Compound & Symmetry & Case & Functional & Remark & Result & experiment \\
\hline
trigonal CaH$_{2}$Te$_{2}$ & No. 164 & - & rVV10 & - & bulk elastic modulus 15 GPa & - \\
tetragonal Cu$_{2}$ScIn$_{5}$P$_{4}$S$_{4}$ & No. 121 & - & HSE06 & - & volume per atom 23.6 A^3/atom & - \\
tetragonal LaOs$_{2}$Hg$_{2}$C & No. 123 & - & r2SCAN & - & crystal density 14.11 g cm⁻³; mean nearest-neighbour (NN) spacing 2.473 Å; lattice parameter a 4.150 Å; length of lattice vector c 6.372 Å; average nearest-neighbor distance at the 5-coordinate Hg site 2.756 Å & - \\
tetragonal Ba$_{2}$SbVN$_{4}$ & No. 99 & - & MS2 & - & mean density of states in a window of roughly ±0.2 eV centred on E$_{F}$ 0.254 states/eV per atom & - \\
monoclinic Y$_{6}$As$_{5}$S & No. 12 & under biaxial strain of +3% in the (001) plane, other dimensions fixed & SevenNet-0 (machine-learned potential) & - & strain energy per atom 21.26 meV/atom; mean in-plane normal stress in the tension-positive convention 4.427 GPa & - \\
triclinic CH$_{3}$F$_{2}$NOS & No. 2 & under biaxial strain of -1% in the (100) plane & HSE06+BSE & - & electron–hole binding energy of the lowest direct excitonic state 3.041 eV; lowest bright exciton energy 5.360 eV; refractive index n at 589 nm with electron-hole interaction 1.585 & - \\
Cs3RbSe2 & P-4m2 & - & r2SCAN & - & calculated minimum direct band gap 2.149 eV & - \\
tetragonal Tl$_{8}$Al & No. 139 & - & mBEEF & - & formation energy from the elements 0.09 eV per atom & - \\
NaLa2Se3 & P-3m1 & - & HSE06 & doubtful: it includes the strain energy of another functional's geometry & formation energy from the elements -2.03 eV per atom & - \\
SnGeSe2 & P-1 & - & PBEsol & - & volume per atom 23.8 A^3/atom & - \\
trigonal Ca$_{2}$TeF$_{2}$ & No. 164 & - & AFQMC & - & cohesion energy 4.685 eV per atom & - \\
monoclinic TiWAl$_{6}$ & No. 12 & -0.5% [100] uniaxial strain & PBEsol & - & volume per atom 15.0 A^3/atom & - \\
orthorhombic Y$_{2}$Pd$_{2}$Co & No. 71 & under 15 GPa pressure & PBEsol & doubtful & lattice parameter b 5.199 Å & - \\
triclinic C$_{3}$H$_{5}$NTe$_{2}$ & No. 2 & - & HSE06+D3(BJ) & doubtful & hole effective mass (harmonic mean over directions) 1.425 m_e & - \\
tetragonal Ta$_{2}$TiWCo$_{8}$ & No. 115 & under 8 GPa pressure & r2SCAN & - & volume change -3.307 % & - \\
C12H14Ru & P212121 & - & HSE06+D3(BJ) & - & volume per atom 8.5 A^3/atom & volume = 8.68 Å³/atom (100 K, diffraction) \\
monoclinic W$_{2}$Mo$_{3}$ & No. 12 & - & rev-vdW-DF2 & - & calculated E$_{g}$ 0.00 eV & - \\
orthorhombic magnesium tetraboride & No. 62 & under biaxial strain of +3.6% in the (001) plane & MS-PBEl & - & strain energy per atom 21.01 meV/atom; mean in-plane normal stress in the tension-positive convention 10.15 GPa & - \\
tetragonal carbon & No. 139 & - & rVV10 & doubtful: the cell is unstable against strain in DFT & elastic tensor component C$_{11}$ -166.9 GPa; elastic tensor component C$_{12}$ 626.5 GPa; elastic tensor component C$_{13}$ 6.89 GPa; elastic tensor component C$_{33}$ 90.50 GPa; elastic tensor component C$_{44}$ -7.72 GPa & - \\
trigonal Ba$_{3}$As$_{2}$S$_{8}$ & No. 164 & - & r2SCAN & - & volume per atom 27.0 A^3/atom & - \\
trigonal Cd$_{4}$SnSiO$_{8}$ & No. 156 & - & PBEsol & - & m$_{e}$* 0.23 m_e & - \\
orthorhombic Al$_{6}$AsSb$_{5}$ & No. 25 & - & r2SCAN & - & m$_{e}$* 0.24 m_e & - \\
K3Li2Nb5O15 & P4/mbm & +1.5% biaxial strain in the (110) plane & HSE06 & - & calculated minimum direct band gap 3.508 eV; hole effective mass (harmonic mean over directions) 1.861 m_e; strain energy per atom 6.876 meV/atom; mean in-plane normal stress in the tension-positive convention 5.675 GPa & unstrained K3Li2Nb5O15 (P4bm): band gap = 3.2 eV (298 K) \\
monoclinic C$_{7}$H$_{8}$N$_{4}$Te & No. 4 & - & LDA & doubtful & hole effective mass (harmonic mean over directions) 5.043 m_e & - \\